DFT results

We ran r2SCAN on tetragonal SiS₂ (-4.5% strain along the [100] axis, no transverse cell relaxation) and found that its softest optical mode frequency at q = 0 (negative if unstable) is 124.6 cm-1.
We ran PBEsol on buetschliite (K₂CaC₂O₆) (uniaxial [1-100] strain of +3%) and found that its softest optical mode frequency at q = 0 (negative if unstable) is 48.22 cm-1, its direction-averaged optical dielectric constant is 2.606 and its directionally averaged long-wavelength refractive index is 1.614. Experimentally, unstrained K2CaC2O6 (R-3m) has a refractive index of 1.453 (at 589 nm, along c).
We ran PBE+D3(BJ) on HfSn₃S₂Se₆ (space group P3m1) and found that its softest optical mode frequency at q = 0 (negative if unstable) is 18.05 cm-1.
When KH₂PO₃S (space group Cm) ((100) plane strained biaxially by +3%) is calculated with PBEsol, the softest optical mode frequency at q = 0 (negative if unstable) is 73.03 cm-1, the direction-averaged optical dielectric constant is 2.737 and the directionally averaged long-wavelength refractive index is 1.655.
When half-Heusler TiCoSb (pressurized to 6 GPa) is calculated with PBEsol, the softest optical mode frequency at q = 0 (negative if unstable) is 253.2 cm-1.
We ran SevenNet-l3i5 (machine-learned potential) on Ga₂AlAs₃ (space group P3m1) and found that its softest optical mode frequency at q = 0 (negative if unstable) is 57.97 cm-1.
When a 2D sheet of InS is calculated with PBEsol, the softest optical mode frequency at q = 0 (negative if unstable) is 39.00 cm-1.
We ran PBE on MgZnO₂ (space group R3m) (-4.5% (0001) biaxial strain, out-of-plane dimension fixed) and found that its softest optical mode frequency at q = 0 (negative if unstable) is 96.88 cm-1, its direction-averaged optical dielectric constant is 3.687 and its directionally averaged long-wavelength refractive index is 1.920.
We ran SevenNet-0 (machine-learned potential) on Pb₂TiSnO₆ (space group Amm2) and found that its softest optical mode frequency at q = 0 (negative if unstable) is 40.72 cm-1.
When Ca2SnO4 (space group Pbam) (-0.5% uniaxial strain along [001]) is calculated with PET-MAD-S 1.6+D3(BJ) (machine-learned potential), the softest optical mode frequency at q = 0 (negative if unstable) is 106.7 cm-1.
When CsCdF₃ (space group Pm-3m) (lattice parameters set to CsMgF₃ values) is calculated with r2SCAN, the softest optical mode frequency at q = 0 (negative if unstable) is 56.03 cm-1, the direction-averaged optical dielectric constant is 2.693, the directionally averaged long-wavelength refractive index is 1.641 and the signed birefringence (n_ε − n_ω) is 0.000.
We ran GFN1-xTB (tight binding) on W₂MoVS₈ (space group Pmm2) and found that its softest optical mode frequency at q = 0 (negative if unstable) is 19.99 cm-1.
We ran r²SCAN+D3(BJ)-ATM on Zn₂SeS (space group P3m1) (uniaxial [11-20] strain of -2%) and found that its softest optical mode frequency at q = 0 (negative if unstable) is 45.47 cm-1, its direction-averaged optical dielectric constant is 5.848 and its directionally averaged long-wavelength refractive index is 2.418.
When Sn₂PbSi (space group Pmm2) is calculated with PET-OMat-S (machine-learned potential), the softest optical mode frequency at q = 0 (negative if unstable) is 33.61 cm-1.
We ran PET-OMat-S (machine-learned potential) on DyY (space group R-3m) and found that its softest optical mode frequency at q = 0 (negative if unstable) is 54.72 cm-1.
When HfZrO₄ (space group I-4m2) is calculated with PET-OMat-S (machine-learned potential), the softest optical mode frequency at q = 0 (negative if unstable) is 128.5 cm-1.
We ran PET-MAD-S 1.6 (machine-learned potential) on a sheet of SnS2 (+1.5% biaxial strain in its plane) and found that its softest optical mode frequency at q = 0 (negative if unstable) is 189.4 cm-1.
When YLuAl₂O₆ (space group I-42m) (pressurized to 20 GPa) is calculated with r2SCAN, the softest optical mode frequency at q = 0 (negative if unstable) is -173.9 cm-1.
We ran PET-MAD-S 1.6 (machine-learned potential) on Sn3Si5 (space group R3m) and found that its softest optical mode frequency at q = 0 (negative if unstable) is 47.49 cm-1.
When La₂Y₂N₃F₃ (space group Pm) is calculated with SevenNet-0 (machine-learned potential), the softest optical mode frequency at q = 0 (negative if unstable) is 39.93 cm-1.
We ran rVV10 on Cs₂SnBr₆ (space group Fm-3m) and found that its softest optical mode frequency at q = 0 (negative if unstable) is 34.60 cm-1.
When anatase-type SnO₂ ((001) plane strained biaxially by -1.2%) is calculated with r2SCAN, the softest optical mode frequency at q = 0 (negative if unstable) is 154.4 cm-1, the direction-averaged optical dielectric constant is 3.742 and the directionally averaged long-wavelength refractive index is 1.935. Experiment gives unstrained SnO2 (rutile, P42/mnm) an electronic permittivity of 4 and a refractive index of 2 (approximate).
When Cu₃TeS₃Cl (space group R3m) ((0001) plane strained biaxially by +1.6%) is calculated with SevenNet-0 (machine-learned potential), the softest optical mode frequency at q = 0 (negative if unstable) is 38.19 cm-1.
We ran r²SCAN+D3(BJ) on YRh₃C (space group Pm-3m) (uniaxial [111] strain of +3%) and found that its softest optical mode frequency at q = 0 (negative if unstable) is 79.27 cm-1.
We ran PBE on L10 NiZn (space group P4/mmm) ((001) plane strained biaxially by +2%) and found that its softest optical mode frequency at q = 0 (negative if unstable) is 212.8 cm-1.
We ran PBEsol on orthorhombic BaH₂ and found that its softest optical mode frequency at q = 0 (negative if unstable) is 62.40 cm-1, its direction-averaged optical dielectric constant is 4.598 and its directionally averaged long-wavelength refractive index is 2.144.
When TiWAs₂ (space group Imm2) ((010) plane strained biaxially by +0.5%) is calculated with PBEsol, the softest optical mode frequency at q = 0 (negative if unstable) is 138.8 cm-1.
We ran PBE on Ba₂TiTaO₆ (space group P4/mmm) and found that its softest optical mode frequency at q = 0 (negative if unstable) is 101.4 cm-1.
When CsPbCl₃ (space group R3m) is calculated with SevenNet-l3i5 (machine-learned potential), the softest optical mode frequency at q = 0 (negative if unstable) is 21.44 cm-1.
When rock-salt NaF (space group Fm-3m) (+2% (111) biaxial strain, out-of-plane dimension fixed) is calculated with PBE, the softest optical mode frequency at q = 0 (negative if unstable) is 204.8 cm-1, the direction-averaged optical dielectric constant is 1.843, the directionally averaged long-wavelength refractive index is 1.358 and the signed birefringence (n_ε − n_ω) is 0.000. Experiment gives unstrained NaF (Fm-3m) a refractive index of 1.3255 (at 589 nm, 293 K). Experiment gives unstrained NaF (rocksalt, Fm-3m) an electronic permittivity of 1.74 (long-wavelength electronic).
We ran MEAM (force field) on hexagonal close-packed Li (under +5.4% shear between [11-20] and [1-100]) and found that its softest optical mode frequency at q = 0 (negative if unstable) is 109.2 cm-1.
When Si₂GeN₄ (space group P1) (uniaxial [010] strain of +1%) is calculated with PBEsol, the softest optical mode frequency at q = 0 (negative if unstable) is 143.7 cm-1, the direction-averaged optical dielectric constant is 4.608 and the directionally averaged long-wavelength refractive index is 2.147.